First-principles data

magnesium aluminium oxide spinel, B_O by HSE06 hybrid DFT => ZPL position for hole capture by a center of charge +2 3.84 eV, Franck–Condon shift for hole capture at charge +2 1.69 eV, average phonon energy for hole capture in charge state +2 90 meV, Huang–Rhys factor S (lower bound, hole capture, q = +2) 18.8, classical hole capture barrier from the configuration coordinate diagram (initial charge +2) 0.69 eV, emission maximum assuming radiative hole capture by a center of charge +2 2.16 eV
zincblende gallium monoarsenide [F-43m], nearest-neighbor O_As–Si_As pair, charge 0, atom: Ga with 1 Si at 2.34 Å and 2 As at 2.41 to 2.42 Å, 2.3 Å from the defect by PBEsol ΔSCF on r²SCAN geometries (remark: such values missed their lab check, which had only other elements; one k-point can split like atoms by about 0.3 eV) => change in gallium 2p binding energy from its perfect-crystal value 0.08 eV
aqueous cleavage of the Si-H bond of Si(BH3⁻)(SiH3)(OH)-H (a cluster model of silicon with boron) by water, 3 further explicit waters, in pure water, direct path with no adduct by ωB97M-V/SMD//B3LYP-D4 (remark: this method missed its lab check) => ΔE‡_elec(gas) contribution to ΔG‡ (25 °C) 105.6 kJ/mol, continuum solvation component of the Gibbs free energy barrier at 25 °C 3.6 kJ/mol, ZPE correction to the activation free energy at 25 °C -7.9 kJ/mol, thermal enthalpy contribution to ΔG‡ at 25 °C -4.4 kJ/mol, activation entropy term −TΔS‡ at 25 °C 51.1 kJ/mol
orthorhombic dinickel silicide (Ni2Si) [Pnma], V_Ni–V_Si complex by r2SCAN meta-GGA (remark: not checked against measurements) => pair binding energy (positive means attraction) for Si vacancy and Ni vacancy 0.07 eV
gaseous Zr(MeCp)(OMe), name: methoxo(methylcyclopentadienyl)zirconium by binary-encounter-Bethe (BEB) theory on Hartree-Fock orbitals with an ωB97M-V threshold (remark: not checked against measurements; Hartree-Fock's electronic state may differ from DFT's) => maximum total ionisation cross section by electron impact 23.2 Å², electron energy at the peak of the ionisation cross section 72 eV
O-site vacancy in amorphous quaternary In–Ga–Zn–O, In:Ga:Zn = 2:1:2, mean over 3 sites with 2 In + 2 Zn around the O site by HSE06 hybrid DFT (remark: a learned potential made the glass; not checked against measurements; the RPA puts such levels lower in energy; leaves out sites that trap nothing; some of its traps are shallow in r2SCAN, and may ionise in a larger cell) => (2+/0) charge transition level below the CBM -0.73 eV, trap depth below E_C of the (+2/0) level, after any downhill migration hop in each charge state -0.73 eV, E_c − E_t(+2/0), both charges kept at one site -0.20 eV
amorphous Ta2O5 with 4.7 OH per nm², HfCl4 adsorbed on a full inhibitor layer of ethanol (bound by EtOH + OH* → C2H5O* + H2O; 4.7 per nm²), 1.27 nm² cell by transition-state theory on r²SCAN+rVV10 (remark: not checked against measurements; one patch of a glass that a learned potential made; the slab has a lower form; with estimated vibrations) => log10 of the rate coefficient for molecular desorption in s⁻¹ at 150 °C 12.6
wurtzite aluminium nitride, N_Al, charge +2 by r2SCAN meta-GGA (remark: such values missed their lab check) => defect-induced change in the 1s binding energy of one nitrogen atom 0.0 Å from the center of the defect (initial-state model, relative to the perfect crystal) 9.42 eV, nitrogen 1s initial-state core-level shift (CLS) in binding energy with respect to the pristine crystal, for the one atom with the lower value among 2 inequivalent types 1.6 Å from the center of the defect 3.30 eV, mean N 1s BE shift vs. defect-free bulk in the initial-state approximation (3 atoms 1.6 Å from the defect centre, higher-valued of 2 groups at this distance) 3.37 eV
clean Al(111), Cl atom (in ClMoO2; bonded to Mo) of the adsorbed product of the step MoO2Cl2 → MoO2Cl* + Cl*, coverage 0.91 per nm² by r²SCAN on r²SCAN+rVV10 geometries (remark: not fully relaxed in its magnetic state; the product may have lower forms) => initial-state Bader charge of Cl (no core hole) -0.56 e, net Bader charge of the core-ionized chlorine atom, core-hole charge included 0.01 e, increase in the adsorbate's Bader electron population with the core hole (an overestimate of the charge transfer) 0.70
Y,F-codoped monoclinic ZrO2 (P21/c) with Y on 6.25% of cation sites and F on 3.12% of anion sites, stress-free, one quasi-random Zr30Y2O62F2 cell by DFT (PBEsol) (remark: not checked against measurements) => smallest pseudocubic lattice constant 5.155 Å, intermediate pseudo-cubic cell parameter 5.216 Å, longest edge of the pseudocubic cell 5.321 Å
zero-bias MIM junction of FE Hf0.5Zr0.5O2(111) (Pca2_1) with Ru(0001) on both sides, 8 cation planes thick, ordered alloy, hcp Ru strained to fit the film, abrupt single-domain model, polarization counted from cubic fluorite by RPBE on r²SCAN+rVV10 geometries (remark: the same calculation in HSE06 missed its lab check) => n-type SBH (polarization away from the interface) 1.63 eV, electron injection barrier at the electrode to which the polarization points 1.83 eV, hole barrier Φ_h at the interface with negative bound polarization charge 2.50 eV, p-type SBH (polarization into the interface) 2.30 eV
Ti on Hf's site in a stack of monoclinic HfO2(010) between TiN(001) electrodes with 3.7 more O per nm², 10.6 Å from the electrode's outer plane at interface 2, in the monoclinic HfO2, at a site bonded to 7 O, 9.4×10¹³ per cm² by LAK (remark: one site in one model) => stable charge state for E_F at the electrode Fermi level 0.00 e, number of electrons transferred from the defect to the electrode (Bader) -0.01, Q_Bader(Ti) 2.40 e
polar orthorhombic (Pca21) Hf0.25Zr0.75O2 with Ge on 3.12% of the cation sites, stress-free, one quasi-random Zr24Hf7GeO64 cell, single domain, axis 1 the long one and 3 along the polarization as counted from fluorite by r²SCAN+rVV10 (remark: not checked against measurements) => piezoelectric stress constant e33 -1.68 C/m2, piezoelectric stress constant e31 -1.92 C/m2, piezoelectric stress constant e32 -1.84 C/m2, piezoelectric stress constant e15 -0.31 C/m2, piezoelectric stress constant e24 0.78 C/m2
bare Cu(100), ordered monolayer of the phosphonic acid C8H19O3P (R-PO(OH)2 → RPO3* + H2, R = octyl), 5.26 molecules per nm², 2 per cell by rev-vdW-DF2 (remark: this kind of calculation missed its lab check; such tilts were far too large) => average angle between the molecular tails and the surface normal 30 °
O vacancy with added H near the amorphous HfO2/amorphous In2O3 interface, 0.6 Å into the amorphous In2O3 from interface 1 by r2SCAN meta-GGA (remark: one site in one model; a lower structure may be missing; the passivant doesn't stay bonded at the defect; binding against interstitial H probably comes from the glass's unlike sites, not an attraction; includes a wider rearrangement of the stack; not checked against measurements) => E_b (positive if bound) vs. interstitial H 4.9 Å into amorphous In2O3, E_F at mid-gap of amorphous In2O3 -0.48 eV
clean Ir(111), C atom (in CH3Al; bonded to 3 H and Al) of reacted AlHMe2 (split into CH3Al (on Ir), H (on Ir) and CH3 (on Ir)), coverage 0.98 per nm² by r²SCAN ΔSCF on r²SCAN+rVV10 geometries (remark: its lab check passed, but had no case like this; other products may be lower) => C 1s binding energy (referenced to the Fermi level, calibrated to one measured line) 283.21 eV
gaseous CFClI2, name: chlorofluorodiiodomethane by r²SCAN-D4//ωB97X-D3(BJ) (remark: this method's mean absolute error is over its lab check's limit) => vertical ionization energy 9.14 eV
trigonal nickel copper antimonide (NiCuSb2) [P-3m1] by r2SCAN meta-GGA => lattice parameter along the a axis 4.063 Å, cell length c 5.110 Å; vs observed: a = 4.051, c = 5.138 Å (diffraction)
CoZn13 [C2/m] by rev-vdW-DF2 (remark: not checked against measurements) => formation energy per atom -0.1 eV atom⁻¹
CuAu-ordered GaAlAs2 [P-4m2], W on Ga's site, an ordered alloy by DD-RSH-CAM => nearest-neighbor W-As distance (charge state +1) 2.46 Å, displacement of W from the lattice site in charge state +1 0.02 Å, nearest-neighbor W-As distance (charge state 0) 2.44 Å, displacement of W from the lattice site in charge state 0 0.03 Å, nearest-neighbor W-As distance (charge state -1) 2.43 Å, displacement of W from the lattice site in charge state -1 0.02 Å
amorphous phase of SiO2, one NH3 molecule, at one cell's bottleneck, in a ring of 9 Si and 9 O atoms, centred 2.17 Å from the nearest atom of the undisturbed glass, closest contact H to O 2.05 Å by r²SCAN on r²SCAN+rVV10 geometries (remark: not checked against measurements; a learned potential made the glass) => permeation barrier (highest point on the lowest-barrier path through the glass, relative to the free gas) 0.46 eV, energy barrier for diffusion along the easiest path through the glass (highest point minus lowest-energy site) 0.75 eV
non-crystalline SiBCN with 8 atom % H (represented by Si28B24N54C8H10), reaction B-N + H2O → B-OH + H-N of one molecule with one B-N bond, at one 1.49 Å bond picked as typical, with the attacked B bonded to 2 N and 1 C, and the leaving N to 1 B and 2 Si at angles of 104° and 129° to the bond by r²SCAN+rVV10 (remark: this method missed its lab check on reaction energies; the glass is a bond-switching model; this glass's gap and easiest reactions may be those of defects) => energy change on reaction, starting from the free gas and the gas-free glass (negative when favoured) -0.81 eV
polar orthorhombic (Pca21) ZrO2 with Gd on 6.25% of the cation sites and compensating vacancies on 1.56% of the O sites, (001) film at +3% biaxial strain, one quasi-random Zr30Gd2O63 cell by r²SCAN+rVV10 => mean atomic charge of Gd from Bader analysis 2.22 e, mean atomic charge of Zr from Bader analysis 2.69 e, mean atomic charge of O from Bader analysis -1.35 e
GaSe/Ga2Se3 heterobilayer with polar α-In2Se3-type Ga2Se3, 1×1 on 1×1 cells, the polar layer strained to fit, the polar layer's dipole away from GaSe, which lies on its sixfold side by r²SCAN+rVV10 (remark: not checked against measurements) => interlayer binding energy 15.95 meV/Å², interlayer gap Δz between the interfacial atomic planes 3.250 Å, electric potential of the vacuum above relative to the vacuum below -1.239 V, charge transfer in electrons from the polar layer to GaSe -1.34 ×10¹² cm⁻²